First-principles data

AlGa2Sb3 (010) (Imm2), t_film = 19.5 Å by DFT (PBE) -> electron affinity 3.86 eV
α-GeSe (Pnma), sheet, 1 layer by HSE06@PBE -> electron affinity 3.17 eV; vs experiment: GeSe (Pnma): electron affinity = 4.27 eV (ionisation energy less the band gap)
InGaAsBi (11-20) (R3m), t_film = 13.2 Å by r2SCAN+D4 -> electron affinity 4.07 eV
ordered In0.5Al0.5N (11-20) (P3m1), t_film = 8.3 Å by HSE06@PBE -> electron affinity 4.03 eV
rutile titanium dioxide (100) (P42/mnm), t_film = 6.9 Å by HSEsol -> electron affinity 5.25 eV; vs experiment: TiO2 (rutile, P42/mnm): electron affinity = 3.9 eV (approximate)
Sn2CGe (R3m), (11-20) surface, 7.8 Å film by DFT (LDA) -> electron affinity 4.25 eV
ZrO2 (P42/nmc), (100) surface, 7.2 Å film by DFT (PBEsol) -> electron affinity 2.50 eV; vs experiment: ZrO2 (phase not stated): electron affinity = 2.5 eV
MoW3S8 (R3m), sheet, 1 layer by r2SCAN+D3(BJ) -> electron affinity 4.06 eV